Simulation summary

VMoS2Se2 in P-6m2, on the lattice of WMoS2Se2 | PBE+D3(BJ) | average nearest-neighbor distance ⟨d$_{NN}$⟩: 2.440 Å | average of the 6 shortest interatomic distances from the V site: 2.465 Å
3C-SiC in F-43m, +1% biaxial strain in the (111) plane | hybrid DFT (HSE06) | theoretical lowest direct bandgap: 5.729 eV; vs lab value: unstrained SiC (3C, F-43m): smallest direct gap 6.0 eV (298 K)
Ga$_5$AlN$_5$P in Cm | DFT (PBE) | theoretical band gap: 0.00 eV
YCd$_3$ in Fm$\bar{3}$m, at 1 GPa | DFT (PBEsol) | N(E) within ~0.2 eV of E$_F$: 0.319 states/eV per atom | average Fermi velocity: 8.429 10⁵ m/s
PdFe in Pm$\bar{3}$m | DFT (PBE) (remark: not the ground state) | V/N: 14.2 Å³ per atom
LaTaO$_4$ in P$\bar{4}$m2 | SevenNet-0 (machine-learned potential) | V/N: 12.5 Å³ per atom; vs lab value: LaTaO4 (Cmc21): volume 13.70 Å³/atom (diffraction)
LiNbO3-type ZnTiO$_3$ | DFT (PBEsol) | heat of formation: -2.46 eV per atom; vs lab value: ZnTiO3 (R-3): formation enthalpy -309.1 kcal/mol (298 K)
Rb4GaVF12 in P-3m1 | DFT (PBEsol) | frequency of the lowest Γ-point optical mode (negative values denote imaginary frequencies): 35.56 1/cm
Al$_2$PBi in R$\bar{3}$m, -1.2% biaxial strain in the (0001) plane | PET-MAD-S 1.6 (machine-learned potential) | elastic strain energy: 3.075 meV per atom | average of the two in-plane principal stresses (tension taken as positive): -2.027 GPa
PbSe in Cmcm | DFT (r2SCAN) (remark: doubtful: it includes the strain energy of another functional's geometry) | E − E(Pm$\bar{3}$m): -224.5 meV per atom
Sc3GaO6 in R3, +1.2% uniaxial strain along [1-100] | DFT-LDA (remark: doubtful) | conduction-band effective mass: 1.82 m0
NbAs in Fm$\bar{3}$m | DFT-LDA | N(E) within ~0.2 eV of E$_F$: 0.844 states/eV per atom | average Fermi velocity: 5.533 10⁵ m/s